First-principles data

At the r²SCAN level, Sr2RhAl (R3m, rhombohedral) shows an enthalpy of formation of -0.47 eV per atom. According to PET-OMat-S (machine-learned potential), Na2AlScTe4 (P2/m, monoclinic) has an enthalpy of formation of -0.89 eV per atom. At the r²SCAN level, Ga8PAs4Sb3 (R3m, rhombohedral) shows an enthalpy of formation of -0.33 eV per atom. According to r²SCAN, Cd2Hg3Se2TeS2 (Pm, monoclinic) has an enthalpy of formation of -0.39 eV per atom. According to DFT-LDA, FeCo4Zn2Sn (P4/mmm, tetragonal) has an enthalpy of formation of -0.04 eV per atom. According to HSE, V7Co (Pm-3, cubic) (remark: doubtful: it includes the strain energy of another functional's geometry) has an enthalpy of formation of -0.01 eV per atom. According to r²SCAN, MoRh4 (I4/mmm) has an enthalpy of formation of -0.08 eV per atom. According to WC, Sc6In2CN (P4/mmm, tetragonal) (remark: doubtful: it includes the strain energy of another functional's geometry) has an enthalpy of formation of -0.99 eV per atom. According to r²SCAN, ordered Mg0.5Hg0.5Se (C2/c, monoclinic) (remark: doubtful: it relaxed to a cell whose proportions differ from the given one's by over 8%) has an enthalpy of formation of -0.81 eV per atom. At the HSE level, HfV5 (Cmmm, orthorhombic) shows an enthalpy of formation of 0.14 eV per atom. At the r²SCAN level, Sr2HfSnSe6 (P4mm, tetragonal) shows an enthalpy of formation of -1.27 eV per atom. In the lab, Pt2Si (I4/mmm) shows a formation enthalpy of -190 kJ/mol (298.15 K, calorimetry). At the TPSS level, diplatinum silicide (I4/mmm, tetragonal) (remark: doubtful: it includes the strain energy of another functional's geometry) shows an enthalpy of formation of -0.67 eV per atom. According to r²SCAN, Ag2Sn2Te3 (P2_1/c, monoclinic) (remark: doubtful: it includes the strain energy of another functional's geometry) has an enthalpy of formation of -0.06 eV per atom. At the GGA-PBEsol level, BaZnCu2P2 (P-3m1, trigonal) shows an enthalpy of formation of -0.46 eV per atom. According to MACE-MPA-0 (machine-learned potential), Ag2HgSbTe4 (I-42m, tetragonal) has an enthalpy of formation of -0.09 eV per atom. At the PET-OMAD-S (machine-learned potential) level, BeSnPBi (Cc) shows an enthalpy of formation of 0.01 eV per atom. At the vdW-DF-C09 level, BaRhBiO6 (P-31c, trigonal) (remark: doubtful: it includes the strain energy of another functional's geometry) shows an enthalpy of formation of -1.42 eV per atom. According to DFT-LDA, NTe (Cmcm) (started as Cmcm) has an enthalpy of formation of 0.79 eV per atom. At the PET-OMat-S (machine-learned potential) level, RbIn2GaI4 (P2/m) shows an enthalpy of formation of -0.79 eV per atom. According to r²SCAN, AuAgCu6In4 (P3m1, trigonal) has an enthalpy of formation of 0.04 eV per atom. According to rSCAN, FeNb2Ga2 (P4/mbm, tetragonal) (remark: doubtful: it includes the strain energy of another functional's geometry) has an enthalpy of formation of -0.23 eV per atom. According to RPA@r2SCAN, SnPtO4 (P2/m) (remark: doubtful: it includes the strain energy of another functional's geometry) has an enthalpy of formation of -1.20 eV per atom. According to r²SCAN, Nb5TaC3N3 (P3m1, trigonal) has an enthalpy of formation of -0.85 eV per atom. According to HSE06+D3(BJ), TaMo3S7Se (Cm, monoclinic) (remark: doubtful: it includes the strain energy of another functional's geometry) has an enthalpy of formation of -1.06 eV per atom.